First-principles data

Formula & Symmetry & System & Method & Volume [Å^3/atom] & measured \\
\hline
KAlHfTiO6 & F-43m & - & r2SCAN & 12.5 & - \\
InGa$_6$N$_7$ & R3m & - & GFN1-xTB (tight binding) & 13.4 & - \\
Ba3SiS4O & R3m & at 1.5 GPa & r²SCAN+SOC & 27.1 & - \\
YScOS$_2$ & P4/nmm & - & MS0 & 18.9 & - \\
V$_2$Al & I4/mmm & - & HSE06 & 13.9 & - \\
Ni$_3$Te$_4$ & R$\bar{3}$m & at 20 GPa & PBEsol & 16.8 & - \\
TaPt$_2$Ni & I4/mmm & - & PBEsol & 14.3 & - \\
Ti$_3$S$_4$Te$_2$ & P$\bar{3}$m1 & -1.5% biaxial strain in the (0001) plane & r²SCAN+D3(BJ) & 21.2 & - \\
C$_5$H$_8$N$_4$O$_4$ & Cc & at 4 GPa & rVV10 & 8.0 & C5H8N4O4 (Cc) at ambient pressure: volume 9.37 Å³/atom (100 K, diffraction) \\
Ti$_3$Ru$_4$Zn & R$\bar{3}$m & - & HSE06 & 14.0 & - \\
RbTlZn$_2$P$_2$ & P$\bar{3}$m1 & - & PBEsol & 24.1 & - \\
As4SiS8 & F-43m & at 4.5 GPa & PET-OMAD-S (machine-learned potential) & 19.8 & - \\
Fe$_3$CoNi$_8$ & Cmmm & +1% biaxial strain in the (001) plane & PBEsol & 10.7 & - \\
Nb$_2$GeSe$_2$ & R$\bar{3}$m & - & r²SCAN+D3(BJ) & 20.6 & - \\
TaMo$_3$S$_8$ & Imm2 & - & rev-vdW-DF2 & 18.1 & - \\
Co$_2$Au$_2$GaSb & P$\bar{6}$m2 & - & MACE-MPA-0 (machine-learned potential) & 15.7 & - \\